ruthenium cobalt silicide (RuCo3Si8) (C2/m)
functional: rSCAN
theoretical energy band gap: 0.00 eV

ordered Si0.5Sn0.5 (P3m1)
functional: PBE
theoretical energy band gap: 0.19 eV

hexagonal lanthanum sesquioxide, -2% biaxial strain in the (0001) plane
functional: HSE06@PBE
theoretical energy band gap: 5.74 eV
observed: unstrained La2O3 (P-3m1): band gap 6.0 eV (indirect, approximate)

gallium aluminum nitride (Ga2AlN3) (Cm), -4.5% biaxial strain in the (100) plane
functional: HSE06@PBE
theoretical energy band gap: 3.85 eV
observed: Ga2AlN3 (alloy, P63mc): band gap 4.09 eV (film, photoluminescence peak)

potassium copper chromium oxide (K3CuCr2O8) (P-3m1), on the lattice of K3NaCr2O8
functional: HSE06
theoretical energy band gap: 2.36 eV

ZrTi2Si2Ge (Cmmm)
functional: LDA
theoretical energy band gap: 0.00 eV

Zn2AsBr (P3m1), +1.5% biaxial strain in the (11-20) plane
functional: LDA
theoretical energy band gap: 0.00 eV

barium rhenium oxide (BaReO3) (Pm-3m), +0.5% biaxial strain in the (111) plane
functional: PBE
theoretical energy band gap: 0.00 eV